{"formula": "titanium orthosilicate (TiSiO4)", "sg": "Cmmm", "xc": "GW (G₀W₀@PBE)", "computed band gap Eg [eV]": 2.93}
{"formula": "FePt", "sg": "Pm-3m", "xc": "DFT (PBEsol)", "remark": "not the ground state", "DOS within ~0.2 eV of EF [states/eV per atom]": 1.409, "Fermi-surface average of vF [10⁵ m/s]": 3.148, "spin polarization near the Fermi level [%]": -80.75, "highest spin moment of any atom [Bohr magnetons]": 2.939, "lab value": "FePt (P4/mmm): ordered moment = 2.8 μB (for Fe)"}
{"formula": "half-Heusler FeNiSb", "xc": "PET-OMat-S (machine-learned potential)", "remark": "not the ground state", "bulk modulus [GPa]": 113}
{"formula": "Mn-Pd-Ni compound MnPd2Ni", "sg": "Pmm2", "xc": "DFT (PBE)", "magnetic moment per atom [μB per atom]": 1.15}
{"formula": "NbPCl", "sg": "P-6m2", "xc": "DFT (PBEsol)", "remark": "doubtful: it includes the strain energy of another functional's geometry", "ΔEf [eV/atom]": -0.64}
{"formula": "tin tungsten oxide (SnWO5)", "sg": "Pmc21", "case": "-1% uniaxial strain parallel to [001]", "xc": "DFT (PBEsol)", "hole effective mass mh* harmonically averaged over directions [m0]": 4.349, "strain-induced change in total energy [meV/atom]": 0.192, "uniaxial stress (+ tensile, − compressive) [GPa]": -0.324}
{"formula": "Al", "sg": "Fm-3m", "xc": "DFT (PBEsol)", "elastic modulus C44 [GPa]": 39.73, "Poisson's ratio (Hill)": 0.313, "speed of sound (longitudinal, polycrystalline) [km s⁻¹]": 6.856, "transverse sound velocity vt of the polycrystalline aggregate [km s⁻¹]": 3.576, "θD from the mean sound velocity [K]": 470.9, "lab value": "C44 = 28 GPa (fcc, single crystal, 298 K), Poisson's ratio = 0.34 (face-centered cubic), longitudinal speed of sound = 6.32 km/s (at 5 MHz), transverse speed of sound = 3100 m/s (fcc, 293 K), Debye temperature = 433 K (compiled low-temperature limit)"}
{"formula": "cobalt nickel silicide (CoNi3Si4)", "sg": "R3", "case": "-1% uniaxial strain parallel to [0001]", "xc": "DFT (LDA)", "mean atomic volume [Å³/atom]": 10.6}
{"formula": "palladium disulfide (PdS2)", "sg": "Pbca", "case": "+1.6% equibiaxial strain in (010)", "xc": "PBE+D3(BJ)", "unit-cell edge length a [angstrom]": 5.598, "b [angstrom]": 5.551, "lattice constant c [angstrom]": 7.231, "crystallographic density Dx [g/cm3]": 5.040, "mean nearest-neighbour (NN) spacing [angstrom]": 2.166, "smallest first-neighbour distance of palladium [angstrom]": 2.331, "lab value": "PdS2 (Pbca): a = 5.46, b = 5.541, c = 7.531 Å (diffraction, on the paper's own axes); unstrained PdS2 (orthorhombic, Pbca): density = 4.71 g/cm³"}
{"formula": "Ge9Si", "sg": "I-4m2", "case": "+0.75% shear, axes [100] and [001]", "xc": "Tersoff (force field)", "lowest Γ-point phonon frequency excluding acoustic modes (imaginary reported as negative) [cm-1]": 81.50}
{"formula": "Ge3Si5", "sg": "Cm", "xc": "DFT (PBE)", "remark": "doubtful: it includes the strain energy of another functional's geometry", "ΔEf [eV/atom]": 0.03}
{"formula": "NiMg3Si2O8", "sg": "Pmc21", "xc": "PBE+U", "mean atomic volume [Å³/atom]": 10.6}
{"formula": "PtZrP2F2", "sg": "Pm", "xc": "PBE+D3(BJ)", "crystallographic density Dx [g/cm3]": 5.952, "mean nearest-neighbour (NN) spacing [angstrom]": 2.158, "unit-cell edge length a [angstrom]": 4.605, "b [angstrom]": 3.607, "lattice constant c [angstrom]": 6.492, "conventional unit cell angle β [deg]": 92.02}
{"formula": "Sc2InGaO6", "sg": "P-3m1", "xc": "DFT (r2SCAN)", "me* [m0]": 0.31}
{"formula": "indium gallium aluminum selenide (InGa2AlSe6)", "sg": "R3", "case": "-0.8% equibiaxial strain in (0001)", "xc": "DFT (PBEsol)", "mean atomic volume [Å³/atom]": 21.8}
{"formula": "YHfCoNi", "sg": "Pmc21", "xc": "DFT (PBE)", "unit-cell edge length a [angstrom]": 4.225, "b [angstrom]": 5.139, "lattice constant c [angstrom]": 6.567, "crystallographic density Dx [g/cm3]": 8.968, "mean nearest-neighbour (NN) spacing [angstrom]": 2.613, "smallest first-neighbour distance of nickel [angstrom]": 2.563}
{"formula": "InBNP", "sg": "P-6m2", "xc": "rev-vdW-DF2", "ΔEf [eV/atom]": 2.05}
{"formula": "TiV2NbO8", "sg": "Pm", "case": "+2% biaxial strain in the (010) plane", "xc": "DFT (r2SCAN)", "magnetic moment per atom [μB per atom]": 0.25}
{"formula": "sodium lanthanum vanadium oxide (NaLaVO4)", "sg": "I4mm", "xc": "vdW-DF-C09", "computed band gap Eg [eV]": 0.00}
{"formula": "GeZrO3", "sg": "Amm2", "xc": "DFT (PBE)", "crystallographic density Dx [g/cm3]": 4.837, "mean nearest-neighbour (NN) spacing [angstrom]": 1.958, "unit-cell edge length a [angstrom]": 4.040, "b [angstrom]": 5.839, "lattice constant c [angstrom]": 6.166, "mean bond length between the Zr site and its 6 nearest neighbours [angstrom]": 2.127}
{"formula": "Cd-Zr-Ni-In compound CdZrNi2In", "sg": "Cmmm", "case": "-0.5% uniaxial strain parallel to [001]", "xc": "MACE-MPA-0 (machine-learned potential)", "remark": "doubtful: it relaxed to a cell whose proportions differ from the given one's by over 8%", "mean atomic volume [Å³/atom]": 17.5}
{"formula": "Ru-Pt-Ni compound RuPt2Ni", "sg": "P4/mmm", "case": "-1.2% uniaxial strain parallel to [110]", "xc": "DFT (PBEsol)", "mean ε_trans [%]": 0.331}
{"formula": "L12 Pd3Fe", "sg": "Pm-3m", "case": "+2.4% biaxial strain in the (001) plane", "xc": "DFT (PBEsol)", "DOS within ~0.2 eV of EF [states/eV per atom]": 0.867, "Fermi-surface average of vF [10⁵ m/s]": 3.051, "spin polarization near the Fermi level [%]": -43.81, "highest spin moment of any atom [Bohr magnetons]": 3.247, "lab value": "unstrained Pd3Fe (Pm-3m): ordered moment = 3 μB (for Fe, atomically ordered, neutron diffraction)"}
{"formula": "β-sodium hydrogen sulfate", "xc": "DFT (r2SCAN)", "me* [m0]": 0.55}
{"formula": "antiperovskite lithium oxybromide", "sg": "Pm-3m", "xc": "GW (G₀W₀@PBE)", "computed Eg^dir [eV]": 6.380}
{"formula": "gallium aluminum phosphide (GaAlP2)", "sg": "P3m1", "xc": "revPBE", "modulus of rigidity (Hill average) [GPa]": 46.39, "Hill-averaged Young's modulus [GPa]": 116.0, "elastic modulus C11 [GPa]": 145.4, "elastic modulus C12 [GPa]": 50.12, "elastic modulus C13 [GPa]": 35.10}
{"formula": "sodium lithium magnesium fluoride (NaLiMg2F6)", "sg": "Amm2", "case": "under 2.5 GPa", "xc": "DFT (r2SCAN)", "unit-cell edge length a [angstrom]": 7.195, "b [angstrom]": 2.913, "lattice constant c [angstrom]": 9.463, "crystallographic density Dx [g/cm3]": 3.224, "mean nearest-neighbour (NN) spacing [angstrom]": 1.987, "smallest first-neighbour distance of sodium [angstrom]": 2.217}
{"formula": "MnCoB4", "sg": "Pmm2", "case": "+2.4% biaxial strain in the (001) plane, other dimensions held", "xc": "revPBE", "DOS within ~0.2 eV of EF [states/eV per atom]": 0.270}
{"formula": "iridium platinum nickel silicide (Ir2PtNiSi4)", "sg": "Pm", "xc": "DFT (r2SCAN)", "remark": "doubtful: it includes the strain energy of another functional's geometry", "ΔEf [eV/atom]": -0.69}
{"formula": "Cd2SSe", "case": "two-dimensional structure", "xc": "DFT (LDA)", "remark": "doubtful", "ionization potential [eV]": 5.13}
{"formula": "ideal β-cristobalite germania", "sg": "Fd-3m", "xc": "DFT (PBE)", "modulus of rigidity (Hill average) [GPa]": 31.40, "Hill-averaged Young's modulus [GPa]": 85.93, "elastic modulus C11 [GPa]": 130.4, "elastic modulus C12 [GPa]": 98.10, "elastic modulus C44 [GPa]": 48.85, "lab value": "GeO2 (amorphous, vitreous): Young's modulus = 45 GPa (77 K); GeO2 (rutile structure, P42/mnm): shear modulus = 150.8 GPa (298 K, isotropic average)"}
{"formula": "Pb3SSe2", "sg": "P-3m1", "xc": "DFT (PBE)", "remark": "doubtful", "me* [m0]": 0.13}